First-principles data

ScBN2 (R3m) by DFT-r2SCAN → calculated band gap 2.87 eV
α-nitrogen (Pa-3), at 1 GPa by DFT (LDA) (remark: doubtful: the result may owe much to the strain of another method's geometry) → calculated band gap 6.85 eV; vs measured: N2 (Pa-3): optical gap 8.5 eV (film, 6 K, VUV absorption)
Rh2S6Sr (P-31m) by r2SCAN+SOC → density of states within about 0.2 eV of the Fermi level 0.414 states/eV per atom
Pb6S2SeTe3 (C2/m) by DFT-PBEsol → lowest optical phonon at the zone centre (negative if imaginary) 35.61 cm⁻¹, onset of strong absorption (10 per μm) 1.230 eV, reflectance at 589 nm 67.15 %, refractive index at 589 nm 6.161, extinction coefficient at 589 nm 4.872, refractive index at 193 nm 1.311
AlTeZr3 (Cmcm) by PET-OMAD-S (machine-learned potential) → shear modulus (Hill average) 32.66 GPa, Young's modulus (Hill average) 86.44 GPa, Poisson's ratio (Hill average) 0.323, longitudinal speed of sound in a polycrystal 4.563 km/s, transverse speed of sound in a polycrystal 2.331 km/s, elastic Debye temperature 270.8 K
PtPdCdIn (Pmmm) by WC → density of states within about 0.2 eV of the Fermi level 0.400 states/eV per atom
2H-copper aluminum oxide, +1.6% uniaxial strain along [11-20] by DFT-PBEsol → energy relative to the unstrained cell 1.793 meV/atom, uniaxial stress, positive in tension 4.092 GPa
AlMg2Pd (P63/mmc) by DFT-HSE06 → formation energy -0.58 eV/atom
In3Al2N4Sb (R3m), at 3 GPa by DFT-PBEsol → density of states within about 0.2 eV of the Fermi level 0.201 states/eV per atom
Ag3CuMo2Te8 (F222), +1% biaxial strain in the (010) plane by rev-vdW-DF2 → volume 30.9 Å³/atom
Ba2PtCoSb2 (P-6m2) by PBEsol+DMFT → largest lasting moment of a d shell in the paramagnet 1.778 μB, largest instantaneous moment of a d shell 1.880 μB
Al2S5SeZn3 (R3), +3% biaxial strain in the (0001) plane, other dimensions held by r2SCAN+rVV10 → calculated band gap 2.48 eV
Co2La2Pb (R-3m), on the lattice of La2Co2Ge by DFT-r2SCAN → mean distance to the nearest neighbour 2.628 Å, mean distance from the Pb site to its 6 nearest neighbours 2.511 Å
VMo5N3 (P3m1) by PET-OMAD-S (machine-learned potential) → volume 11.4 Å³/atom
Cl2Cs3ORb (Immm) by DFT-PBEsol → calculated band gap 0.58 eV
MnO6Pb2Pt (R-3) by DFT-PBEsol → formation energy -1.11 eV/atom
AgAuI4 (C2/m) by r2SCAN+D3(BJ) → volume 37.9 Å³/atom
Cd5Hg2STe6 (Cm), +2.4% biaxial strain in the (001) plane by DFT-PBEsol → energy relative to the unstrained cell 5.795 meV/atom, mean in-plane stress, positive in tension 1.219 GPa
Hg2MgTe4Zn (R3m) by DFT (LDA) (remark: doubtful: it includes the strain energy of another functional's geometry) → formation energy -0.31 eV/atom
GaMg2N (R-3m) by DFT (LDA) (remark: without LO-TO splitting) → highest zone-center phonon frequency 540 cm-1
GeIrTi (P-6m2) by DFT (LDA) → bulk modulus 222 GPa
zinc-blende cadmium sulfide, +3% uniaxial strain along [110] by mBJ → hole mass (harmonic mean over directions) 0.609 m_e; vs measured: unstrained CdS (P63mc): hole mass 0.8 m_e (300 K)
F6FeNi (R-3), at 8 GPa by DFT-HSE06 → net magnetic moment 0.75 μB/atom
digallium pentatelluride (Cmc21) by rev-vdW-DF2 (remark: doubtful) → mean electron effective mass 0.22 m_e